MnCoPt3Ni3 in P-4m2, -2.25% biaxial strain in the (001) plane
functional: LDA
volume per atom: 11.8 Å^3/atom

β-gallium nitride
functional: LAK
volume per atom: 11.8 Å^3/atom
experimental value: GaN (P63mc): volume 11.52 Å³/atom (diffraction)

Mo3Fe3Al2C2 in P-4m2, at 8 GPa
functional: MACE-MPA-0 (machine-learned potential)
volume per atom: 12.0 Å^3/atom

Cu4MgPb in P-6m2, at 10 GPa
functional: MACE-MPA-0 (machine-learned potential)
volume per atom: 14.3 Å^3/atom

Al4P2AsSb in Pmm2, +0.5% uniaxial strain along [100]
functional: PBE
volume per atom: 23.7 Å^3/atom

Hf5NbN6 in P-3m1, -0.5% biaxial strain in the (0001) plane
functional: PBE
volume per atom: 11.5 Å^3/atom

Ta3WC2N2 in Cm
functional: PET-OMAD-S (machine-learned potential)
volume per atom: 10.7 Å^3/atom

Sr2BiTaO6 in I4/m
functional: PBEsol
volume per atom: 14.7 Å^3/atom

PbGeC2 in P-4m2
functional: optB88-vdW
volume per atom: 15.3 Å^3/atom

Sc2CS in P3m1
functional: PBE
volume per atom: 20.0 Å^3/atom

Ni in P63/mmc
functional: r²SCAN
volume per atom: 10.5 Å^3/atom
experimental value: Ni (Fm-3m): volume 10.94 Å³/atom (diffraction)

TiVGa5 in Pmc21, -1% biaxial strain in the (010) plane
functional: PET-OMAD-S (machine-learned potential)
volume per atom: 15.2 Å^3/atom

MgCdSnGeO6 in R3, +1% uniaxial strain along [1-100]
functional: PET-MAD-S 1.6 (machine-learned potential)
volume per atom: 11.0 Å^3/atom

molybdenum monoboride in I41/amd
functional: revTPSS
volume per atom: 10.2 Å^3/atom
experimental value: volume 10.23 Å³/atom (diffraction)

NiZnInAs in P3m1
functional: PBE
volume per atom: 18.1 Å^3/atom

B6N5As in Cm, at 12 GPa
functional: PET-MAD-S 1.6 (machine-learned potential)
volume per atom: 6.8 Å^3/atom

Cs3NbAl2Si3 in P-62m
functional: PET-OMat-S (machine-learned potential)
volume per atom: 34.3 Å^3/atom

KAuO in P63/mmc
functional: SevenNet-0 (machine-learned potential)
volume per atom: 21.1 Å^3/atom

TaVN2 in P-6m2, +1% biaxial strain in the (0001) plane
functional: PET-OMAD-S (machine-learned potential)
volume per atom: 9.7 Å^3/atom

Sr2HfTiO6 in Fm-3m
functional: r²SCAN
volume per atom: 12.9 Å^3/atom

Fe2AuGa in Fm-3m
functional: PBEsol
volume per atom: 13.4 Å^3/atom

SrCaRu2O6 in I-42m, +2.4% biaxial strain in the (001) plane
functional: MACE-MPA-0 (machine-learned potential)
volume per atom: 12.5 Å^3/atom

Nd2Co2In in Pbam
functional: PBE
volume per atom: 21.7 Å^3/atom

Ba2SnNbO6 in P4/mmm
functional: AM05
volume per atom: 14.2 Å^3/atom

Ba2SnTiO6 in P4/mmm, +3% biaxial strain in the (001) plane
functional: PET-OMat-S (machine-learned potential)
volume per atom: 14.5 Å^3/atom

ordered AlP0.5As0.5 in Pm, -0.8% uniaxial strain along [010]
functional: PBE
volume per atom: 22.1 Å^3/atom

ordered AlP0.6As0.4 in R3m
functional: PBE
volume per atom: 21.9 Å^3/atom

GaBP2 in R3m
functional: PBEsol
volume per atom: 15.6 Å^3/atom

AgBiGe2P4 in I-4
functional: PBE
volume per atom: 24.0 Å^3/atom

NaLiVO2 in Cm, -0.75% uniaxial strain along [010]
functional: PBE
volume per atom: 12.4 Å^3/atom

ordered GaP0.5As0.5 in P3m1
functional: SCAN
volume per atom: 21.6 Å^3/atom

InAl2As3 in P3m1
functional: PBE
volume per atom: 25.4 Å^3/atom